[DFT-r2SCAN] GeScBiTe4 (I-4m2), +3% uniaxial strain along [001], other dimensions held: computed band gap = 0.00 eV
[DFT-r2SCAN] monoclinic Ta2TiW2C5 (C2/m, monoclinic): ⟨d⟩ from the Ti site to its 6 NNs = 2.185 Å
[MACE-MPA-0 (machine-learned potential)] BaMnSb2 (I4/mmm), -1.5% uniaxial strain along [110]: E_strain = 1.179 meV per atom, uniaxial stress σ (positive in tension) = -0.833 GPa
[SevenNet-0 (machine-learned potential)] rock salt GeSe (Fm-3m, cubic): volume = 23.2 Å^3/atom; vs measured: GeSe (Pnma): volume 22.91 Å³/atom (diffraction)
[MACE-MPA-0 (machine-learned potential)] 51R-SiC, under biaxial strain of +1% in the (0001) plane: volume = 10.8 Å^3/atom; vs measured: unstrained SiC (51-layer polytype, R3m): volume 10.34 Å³/atom (diffraction)
[DFT-PBE] TiIrSi (Pnma): density of states N(E) averaged over approximately EF ± 0.4 eV = 0.640 states/eV per atom
[DFT-PBE] hexagonal Cs2Cd3N2Se (P6/mmm, hexagonal), lattice parameters set to Cs2Zn3N2Se values: average nearest-neighbor distance = 2.481 Å, ⟨d⟩ from the Cd site to its 2 NNs = 1.823 Å
[DFT-PBE] tetragonal ScNbO4 (P-4m2, tetragonal) (remark: doubtful): conduction-band effective mass = 0.62 m_0
[DFT-PBE] trigonal InAlSb2 (P3m1, trigonal): enthalpy of formation = -0.12 eV/atom
[rev-vdW-DF2] HfPdSe4 (P2/m), -3% biaxial strain in the (100) plane: maximum first-shell Pd–neighbour separation r_max = 2.610 Å, strain component in the direction normal to (100) = 4.105 %
[PBE+D3(BJ)] trigonal HfSSe (P3m1, trigonal): volume = 22.9 Å^3/atom
[DFT-r2SCAN] tetragonal WO3 (P4/ncc, tetragonal): volume = 13.5 Å^3/atom; vs measured: volume 13.74 Å³/atom (diffraction)
[DFT-PBEsol] tetragonal ZrNbCN (P4/mmm, tetragonal), under biaxial strain of +2.4% in the (001) plane: strain component in the direction normal to (001) = -0.760 %
[vdW-DF-cx] cotunnite-type PbF2, under biaxial strain of +3.6% in the (001) plane: harmonic mean of the directional hole effective masses = 1.944 m_0, E_strain = 10.35 meV per atom, average in-plane normal stress (+ tensile, − compressive) = 2.715 GPa
[DFT-PBE] C49 ZrSi2 (remark: doubtful): lattice parameter b = 14.79 Å; vs measured: a = 3.698, b = 14.761, c = 3.665 Å (X-ray powder diffraction, on the paper's own axes)
[PET-OMat-S (machine-learned potential)] rhombohedral Nb2CSi (R-3m, rhombohedral): frequency of the lowest Γ-point optical mode (negative values denote imaginary frequencies) = 163.0 1/cm